Computed values

According to hybrid DFT (HSE06), Cu2Ta4O11 (C2221, orthorhombic) has a calculated band gap of 2.7 eV.
At the r²SCAN+rVV10 level, Zn4N2ClF (I-42m, tetragonal) shows a calculated band gap of 1.4 eV.
At the DFT (r2SCAN) level, Ti8Al4CN3 (P-3m1) shows a calculated band gap of 0.0 eV.
At the HSE06 with spin-orbit coupling level, GeTe (germanium telluride) (Pnma, orthorhombic) shows a calculated band gap of 0.5 eV. In the lab, GeTe (R3m) shows an optical gap of 0.8 eV (crystalline, approximate absorption edge, probably Burstein-shifted above the true gap).
According to hybrid DFT (HSE06), Rh7Au5Be10 (R-3m, rhombohedral) has a calculated band gap of 0.0 eV.
According to r²SCAN+U, SrNiO3 (strontium nickelate) (R-3m, rhombohedral) has a calculated band gap of 0.6 eV.
At the DD-RSH-CAM with spin-orbit coupling level, In2AlN3 (Cmc21, orthorhombic) shows a calculated band gap of 2.4 eV.
According to DD-r²SCANH with spin-orbit coupling, W2MoS6 (Cmcm, orthorhombic) has a calculated band gap of 1.5 eV.
At the DFT (r2SCAN) level, KFe10Ge4As (P4/m) shows a calculated band gap of 0.0 eV.
At the r²SCAN+U+rVV10 level, Mo9O23F8 (Cm, monoclinic) shows a calculated band gap of 2.1 eV.
At the DFT (r2SCAN) level, RbNaCaLu4O8 (P2/c, monoclinic) shows a calculated band gap of 4.3 eV.
According to DD-r²SCANH with spin-orbit coupling, NaLi4Mg4Zn6Al5Te20 (I-4, tetragonal) has a calculated band gap of 3.0 eV.
According to DFT (r2SCAN), RbSc2Ti3N6 (P63/mmc, hexagonal) has a calculated band gap of 0.0 eV.
According to hybrid DFT (HSE06), Zn2AlPN4 (Pc, monoclinic) has a calculated band gap of 4.6 eV.
According to r²SCANh, RbMgAlH6 (P3m1, trigonal) has a calculated band gap of 3.9 eV.
At the hybrid DFT (HSE06) level, Mg2Zn2Ti3O10 (C2/c, monoclinic) shows a calculated band gap of 4.6 eV.
At the DFT (r2SCAN) level, CuTcO4 (P-1) shows a calculated band gap of 0.1 eV.
According to hybrid DFT (HSE06), MgAuScO3 (P21/m, monoclinic) has a calculated band gap of 3.0 eV.
At the DD-r²SCANH with spin-orbit coupling level, RbCu2TaTe2Se2 (Ama2, orthorhombic) shows a calculated band gap of 2.3 eV.
According to hybrid DFT (HSE06), NaZr5N7 (Cmcm, orthorhombic) has a calculated band gap of 0.8 eV.
At the hybrid DFT (HSE06) level, Mg2In2Se5 (R3m, rhombohedral) shows a calculated band gap of 0.8 eV.
According to HSE06+D3, YCuTe2 (R3m, rhombohedral) has a calculated band gap of 0.7 eV. Experimentally, YCuTe2 (low-temperature trigonal, P-3m1) has a band gap of 0.6 eV (ceramic).
At the r²SCAN+rVV10 level, perovskite strontium hafnium sulfide shows a calculated band gap of 1.8 eV.
According to HSE06+D3, K7AsS2 (I4/mmm) has a calculated band gap of 1.3 eV.